formula, space group, system, method, remark, result, experiment
titanium niobium vanadium nitride Ti2NbVN4, C2/m, -, GFN1-xTB (tight binding), without LO-TO splitting, ω_max(Γ) 559 1/cm, -
lanthanum tantalum oxide LaTaO4, Cmc2_1, -2.4% biaxial strain parallel to (001), r2SCAN, -, computed smallest valence-to-conduction band gap at the same k-point 4.186 eV, -
δ-WN, P-6m2, "-2.25% biaxial strain in the (0001) plane, other dimensions held", LDA, without LO-TO splitting, ω_max(Γ) 563 1/cm, -
gallium phosphide GaP, R-3m, P = 4 GPa, PBE, -, conduction-band effective mass 0.28 m_0, "GaP (F-43m): electron mass 0.25 m_e (n-type, cyclotron mass, B along [100], pulsed-field cyclotron resonance)"
barium strontium titanium oxide BaSrTi2O6, Amm2, -, PBE, -, computed band gap E_g 2.05 eV, "Ba0.5Sr0.5TiO3 (alloy, Pm-3m): optical gap 3.2 eV (film, spin-coated at 8000 rpm on Si, annealed at 850 C, Tauc plot from reflectance)"
hafnium tungsten oxide HfWO4, Pc, +1.6% biaxial strain parallel to (010), PBE, -, computed band gap E_g 0.00 eV, -
aluminum tantalum oxide AlTaO4, P2/c, -, PBE, -, computed band gap E_g 3.66 eV, -
magnesium cadmium tin oxide MgCdSn2O6, R3, -, PBEsol, doubtful: it includes the strain energy of another functional's geometry, formation energy -1.83 eV/atom, -
WS3, Pm-3m, -2.4% biaxial strain in the (111) plane, GFN1-xTB (tight binding), -, average volume per atom 24.9 Å³/atom, -
cobalt copper silicide CoCu4Si3, P-31m, -, PBE, -, formation energy -0.04 eV/atom, -
geikielite (MgTiO3), R-3, -, PBEsol, -, average volume per atom 10.2 Å³/atom, volume 10.25 Å³/atom (diffraction)
dhcp Al, P63/mmc, started as P63/mmc, PBE+D3(BJ)-ATM, -, Debye temperature (elastic) 460.9 K, "Al (Fm-3m): Debye temperature 385 K (calorimetric, Debye fit near T = 0.3 theta)"